Simulation summary

According to DFT (PBE), Zr₄SiC in Imma, No. 74 has a volume of 20.2 Å³ per atom.
At the PET-OMat-S (machine-learned potential) level, GaSbN₂ in P3m1, No. 156 (at 0.5 GPa) shows a volume of 16.8 Å³ per atom.
At the vdW-DF-cx level, WC-type molybdenum phosphide shows a volume of 14.3 Å³ per atom. Experimentally, it has a volume of 14.35 Å³/atom (diffraction).
According to PET-MAD-S 1.6 (machine-learned potential), ordered InAlSb₀.₅As₂.₅ in R3m, No. 160 has a volume of 27.1 Å³ per atom.
At the DFT (PBE) level, NiAs-type molybdenum mononitride (-3% uniaxial strain along [0001]) shows a volume of 9.9 Å³ per atom. When unstrained MoN (P63mc) is measured, the volume is 10.01 Å³/atom (diffraction).
According to DFT (PBEsol), C36 TiCo2 in P63/mmc (+2% uniaxial strain along [0001]) has a volume of 11.9 Å³ per atom. Experimentally, unstrained TiCo2 (Fd-3m) has a volume of 12.55 Å³/atom (diffraction).
According to TPSS, tantalum in Im3̄m, No. 229 has a volume of 18.0 Å³ per atom. In the lab, it shows a volume of 18.06 Å³/atom (diffraction).
According to DFT (PBE), ordered Cd₀.₅Hg₀.₅Se in P3m1, No. 156 (+0.75% uniaxial strain along [1-100]) has a volume of 30.4 Å³ per atom.